First-principles data

Crystal	Space group	Case	Method	Remark	Result	expt.
corundum-type indium(III) oxide	R-3c	(0001) facet, 7.3 Å film	PBEsol	-	electron affinity (EA) 5.14 eV	In2O3 (Ia-3): electron affinity 4.5 eV
B2 cesium chloride	-	neutral fluorine in an interstitial position, 32-atom cell, Cl-rich	r2SCAN	-	E_f -0.57 eV	-
CoNi2Cu2	I4/mmm	(110) facet, 5.3 Å film	PBEsol	-	magnetization M 0.61 μB per atom	-
skippenite (Bi2Se2Te)	R-3m	sheet, 1 layer	HSE06@PBE	-	calculated band-gap energy 1.70 eV	bulk Bi2Se2Te (alloy, R-3m): band gap 0.25 eV (ARPES at 10-80 K)
Ag3In4	Amm2	substitutional cadmium impurity at the indium site (11-fold site), 12.5% Cd	PBEsol	-	lattice constant a 3.475 angstrom; unit-cell parameter b 4.533 angstrom; lattice parameter c 18.57 angstrom; ⟨d⟩ from the doped site to its 11 NNs 3.043 angstrom; relative change in volume per atom -0.730 %	-
InGaAl2S6	Cm	-	PET-OMAD-S (machine-learned potential)	-	formation energy from the elements -0.84 eV/atom	-
Ta6CN2	P312	neutral C-on-N antisite (site 1 of 2), 27-atom cell	PBE	-	density of electronic states g(E) within roughly 0.4 eV on either side of the Fermi level 0.305 states/eV per atom	-
Cu2InAlO4	C2/m	(010) facet, 6.1 Å film	vdW-DF-C09	doubtful: it includes the strain energy of another functional's geometry	surface energy γ 1.26 J/m2	-
Li2CuMoWO8	P1	-	PBE+U	-	magnetization M 0.08 μB per atom	-
Al8C3Si2Ge	Cm	-	LDA	-	formation energy from the elements 0.16 eV/atom	-
ordered In0.5Ga0.5Se	P3m1	-	PBE0@PBE	-	calculated Eg (direct) 1.668 eV	-
γ-titanium aluminide	P4/mmm	-	LDA (VWN)	-	density of electronic states g(E) within roughly 0.2 eV on either side of the Fermi level 0.918 states/eV per atom; Fermi-surface average of vF 3.630 10⁵ m/s	-
BaSrCa2Ti4O12	I4/mmm	-	SevenNet-0+D3(BJ) (machine-learned potential)	-	formation energy from the elements -3.23 eV/atom	-
ordered Al0.5Ga0.5As	P4/mmm	(110) facet, 13.4 Å film	PBE	-	WF 4.66 eV	-
Zn4S3Se	P3m1	(11-20) surface, 9.6 Å film	revPBE	-	calculated Eg (direct) 2.514 eV	-
Nb5SbO6	I4/mmm	-	PBEsol	-	B0 207 GPa	-